Calculated properties

Pb₄SSeTe₂ (C2/m, no. 12) ([100] axis strained uniaxially by +0.75%) was studied in GFN1-xTB (tight binding), where its volume equals 27.1 Å3/atom.
hcp Au (P6₃/mmc, no. 194) ((11-20)-plane biaxial strain: +0.8%) was studied in PBE (remark: doubtful), where its DOS within ~0.2 eV of EF equals 0.308 states/eV per atom and its energy difference ΔE with respect to the unstrained lattice equals -0.755 meV atom⁻¹.
Within PBEsol, InLiO (P-42m, no. 111) is found to have a volume of 16.4 Å3/atom.
Within PBE+D3(BJ), S₁₀Sn₃Ti₂ (C2/m, no. 12) ([010] axis strained uniaxially by +2.25%) is found to have a distance from S to its farthest first-shell neighbor of 2.617 Å and a mean lateral strain ε_lat of -0.606 %.
Measurements on SZn (P63mc) find a hole mass of 1.4 m_e (along c, top). 2H-SZn was studied in LDA, where its direction-averaged hole mass mh (harmonic mean) equals 0.431 m_0.
Within PBEsol, Ag₃In₄Sn (Pm, no. 6) is found to have a volume of 22.2 Å3/atom.
Co₄N (Pm-3m, no. 221) (lattice parameters set to Mn₄N values) was studied in PBEsol, where its DOS within ~0.2 eV of EF equals 1.350 states/eV per atom, its spin polarization near the Fermi level equals -79.28 %, its modulus of rigidity (Hill average) equals 106.1 GPa, its isotropic Young's modulus in the Voigt–Reuss–Hill (VRH) scheme equals 276.5 GPa, its elastic stiffness c11 equals 431.2 GPa and its elastic stiffness c12 equals 136.6 GPa.
AsIn₃PSb (Cm, no. 8) was studied in MACE-MPA-0 (machine-learned potential), where its volume equals 30.5 Å3/atom.
Pb2SbBr (P3m1) (+0.75% biaxial strain in the (0001) plane) was studied in PBE0@PBE, where its calculated bandgap equals 1.14 eV.
Within PBEsol, CaCdHg6S8 (P-42m) is found to have an average electron effective mass of 0.06 m_0.
Measurements on B2Mg3O6 (Pnnm) find a = 4.497, b = 5.398, c = 8.416 Å (diffraction, on the paper's own axes). Measurements on unstrained B2Mg3O6 (kotoite, Pnnm) find a density of 3.04 g/cm³. Within PBEsol, kotoite-type B₂Mg₃O₆ ((010)-plane biaxial strain: -3%) is found to have a lattice parameter a of 4.368 Å, a unit-cell edge length b of 5.484 Å, a c of 8.173 Å, a calculated density of 3.233 g/cc, a mean NN distance of 1.554 Å and a shortest center-to-vertex distance in the B coordination polyhedron of 1.370 Å.
CoPdPt (I4mm, no. 107) (lattice parameters set to FeCoPd values) was studied in PBE, where its mean NN distance equals 2.508 Å and its average of the 4 shortest interatomic distances from the Pt site equals 2.508 Å.
In experiments on Ga0.75Al0.25As (alloy, F-43m), the band gap is 1.81 eV (film, 300 K, direct, reflectivity). Within HSE03, ordered Ga₀.₇₅Al₀.₂₅As (Amm2, no. 38) is found to have a calculated bandgap of 1.08 eV.
NbSe₂Ta₂Te₄ (Cm, no. 8) (uniaxial [001] strain of +1.5%, laterally clamped) was studied in optB88-vdW, where its DOS within ~0.2 eV of EF equals 0.437 states/eV per atom, its energy difference ΔE with respect to the unstrained lattice equals 1.113 meV atom⁻¹ and its uniaxial normal stress (compression negative) equals 0.853 GPa.
Within r2SCAN, PdCu5Sn2 (Pm) (+1% uniaxial strain along [100], other dimensions held) is found to have a mean NN distance of 2.637 Å, a shortest center-to-vertex distance in the Cu coordination polyhedron of 2.582 Å and a distance from Cu to its farthest first-shell neighbor of 2.981 Å.
Cl₆CsRbSbTl (F-43m, no. 216) was studied in PBEsol, where its calculated bandgap equals 1.10 eV.
SnMoO4F2 (Pmmm) was studied in RPBE, where its DOS within ~0.2 eV of EF equals 0.230 states/eV per atom.
Within r2SCAN+rVV10, HfLa₂O₆Pb (R-3, no. 148) is found to have an average electron effective mass of 1.49 m_0.
Experiment gives Cl6K2Ti (Fm-3m) a formation enthalpy of -2.012 eV/atom. Within PBE, Cl₆K₂Ti (P2₁/c, no. 14) (remark: doubtful: it includes the strain energy of another functional's geometry) is found to have a formation energy per atom of -1.84 eV atom⁻¹.
F₂Ge (Pnma, no. 62) ((001)-plane biaxial strain: +1.5%) was studied in revPBE+D3(BJ), where its calculated minimum vertical band gap equals 4.428 eV.
Within revPBE, MnTe₂Zn (P-4m2, no. 115) is found to have a net spin moment of 0.00 Bohr magnetons per atom.
Within PET-OMAD-S (machine-learned potential), HfMo₃N₆Ti₂ (P3m1, no. 156) ((0001)-plane biaxial strain: -0.8%) is found to have an energy difference ΔE with respect to the unstrained lattice of 1.987 meV atom⁻¹ and a mean in-plane normal stress in the tension-positive convention of -4.070 GPa.
CaAl2 (I4/mmm) (on the lattice of CaCd2) was studied in PBEsol, where its mean NN distance equals 3.010 Å and its average of the 13 shortest interatomic distances from the Al site equals 3.282 Å.
Measurements on unstrained GeHfO4 (I41/a) find a volume of 10.34 Å³/atom (diffraction). Within MACE-MPA-0 (machine-learned potential), GeHfO₄ (P-42₁m, no. 113) ((001)-plane biaxial strain: +1.2%) is found to have a volume of 11.3 Å3/atom.